Calculated properties

When half-Heusler LuPdBi is calculated with r2SCAN, the density is 11.25 g/cm³, the mean distance to the nearest neighbour is 2.864 Å, the lattice constant a is 6.615 Å and the mean distance from the Pd site to its 8 nearest neighbours is 2.864 Å. When it is measured, a = 6.565 Å (half-Heusler (MgAgAs type), powder X-ray diffraction).
We ran PBEsol on NiAg₄ [#12] and found that its density is 10.60 g/cm³, its mean distance to the nearest neighbour is 2.758 Å, its lattice constant a is 8.827 Å, its lattice constant b is 3.943 Å, its lattice constant c is 6.242 Å and its β of the conventional cell is 135.0 °.
When Cd₄BeSe₂Te₃ [#44] is calculated with PBEsol, the density is 5.681 g/cm³, the mean distance to the nearest neighbour is 2.628 Å, the lattice constant a is 4.329 Å, the lattice constant b is 4.329 Å, the lattice constant c is 31.18 Å and the mean distance from the Be site to its 4 nearest neighbours is 2.506 Å.
We ran PBEsol on MgSnN2 [P3m1] and found that its density is 5.058 g/cm³, its mean distance to the nearest neighbour is 2.046 Å, its lattice constant a is 3.420 Å, its lattice constant c is 5.543 Å and its mean distance from the Sn site to its 4 nearest neighbours is 2.100 Å.